First-principles data

Formula & Symmetry & Case & Theory & Remark & Result & measured \\
\hline
NaBi4O6I & P6/mmm & - & r2SCAN & doubtful & orientationally averaged effective hole mass (harmonic average) 1.342 m0 & - \\
Ca3GeN & Pm-3m & - & PBEsol & - & volume per atom 21.5 Å3/atom & volume = 21.53 Å³/atom (diffraction) \\
tungsten(VI) oxide & No. 221 & nitrogen on the oxygen site (NO), 8.33% N substitution & PBE & - & M$_{tot}$ per cell 1 μ_B; maximum local spin moment 0.386 μ_B & - \\
aluminium phosphide & No. 205 & neutral phosphorus vacancy (VP), 32-atom simulation cell & r2SCAN & - & M$_{tot}$ per cell 0.999 μ_B; maximum local spin moment 0.058 μ_B & - \\
WGeSi & I4mm & (110) surface, 6.9 Å film & PBEsol & - & D(E) averaged from about 0.2 eV below to about 0.2 eV above E$_F$ 0.624 states/eV per atom & - \\
As1 Si1 Ta1 & No. 129 & neutral tantalum vacancy (VTa), 24-atom simulation cell & PBE & - & D(E) averaged from about 0.4 eV below to about 0.4 eV above E$_F$ 0.273 states/eV per atom & - \\
Ge4P2BrCl & - & Se substituting for Cl in a sheet, 1 in 4 & PBEsol & - & unit cell dimension a 3.692 Å; b 4.404 Å; thickness d from the bottommost to the topmost atom 8.357 Å; average bond length at the dopant site (2 nearest neighbors) 2.461 Å; per-atom area change ΔA/A$_0$ -1.001 % & - \\
LaTaN2F2 & Cmc21 & (110) surface, 7.5 Å film & PBE & - & specific surface energy 0.79 J/m^2 & - \\
S4 Se2 Sn3 & No. 2 & 2D sheet, 1 layer thick & LDA & - & valence band maximum below the vacuum level 6.65 eV & - \\
Co1 Fe2 Pt1(110) slab & No. 47 & 8.5 Å slab & PBE & doubtful: it includes the strain energy of another functional's geometry & specific surface energy 1.96 J/m^2 & - \\
HfPtSSe3 & Cm & sheet, 4 layers & r2SCAN & doubtful & valence band maximum below the vacuum level 5.43 eV & - \\
ordered In$_{0.5}$Ga$_{0.5}$Sb(010) slab & No. 8 & 8.7 Å slab & MACE-MPA-0 (machine-learned potential) & - & specific surface energy 0.27 J/m^2 & - \\
Sb2Se3 & Pnma & sheet, 2 layers & PBE+D3(BJ) & - & m$_e$* 0.19 m0 & - \\
Ge2 Pb1 Se4 Sn1 & No. 6 & - & r²SCAN+rVV10 & - & volume per atom 26.0 Å3/atom & - \\
ordered In$_{0.5}$Ga$_{0.5}$Se & No. 164 & 2D sheet, 1 layer thick & PBE+D3(BJ) & - & cleavage energy E$_{cl}$ 0.30 J/m^2 & - \\
Si4C3Ge & P-4m2 & neutral C-on-Si antisite (next to 2 C), 32-atom cell, from the pure elements & PBEsol & doubtful & defect formation energy 1.78 eV & - \\
ordered Mg$_{0.2}$Zn$_{0.8}$O(100) slab & No. 12 & 4.3 Å slab & HSEsol & - & valence band maximum below the vacuum level 5.84 eV & - \\
ordered Ge$_{0.125}$Si$_{0.875}$ & No. 160 & indium on the silicon site (InSi) (site 1 of 7), 1-in-28 replacement & RPBE & doubtful: it includes the strain energy of another functional's geometry & substitutional energy 1.18 eV & - \\
3R-tungsten disulphide & No. 160 & 2D sheet, 1 layer thick & vdW-DF-cx & - & cleavage energy E$_{cl}$ 0.38 J/m^2 & - \\
CuPt-type GaAs$_{0.5}$Sb$_{0.5}$ & - & neutral arsenic-on-antimony antisite (AsSb), 28-atom simulation cell & r2SCAN & doubtful & D(E) averaged from about 0.4 eV below to about 0.4 eV above E$_F$ 0.016 states/eV per atom & - \\
Nb1 Ru2 Ti1(110) slab & No. 225 & 4.4 Å slab & PBEsol & doubtful & D(E) averaged from about 0.2 eV below to about 0.2 eV above E$_F$ 0.896 states/eV per atom & - \\
Ba1 Ga4 Sn1 & No. 156 & - & r2SCAN & - & volume per atom 24.3 Å3/atom & - \\
magnesium germanium nitride(11$\bar{2}$0) slab & No. 156 & 9.6 Å slab & revPBE+D3(BJ) & - & valence band maximum below the vacuum level 4.43 eV & - \\
Al1 Ga1 In1 P3(010) slab & No. 8 & 7.9 Å slab & PET-OMat-S (machine-learned potential) & - & specific surface energy 0.71 J/m^2 & - \\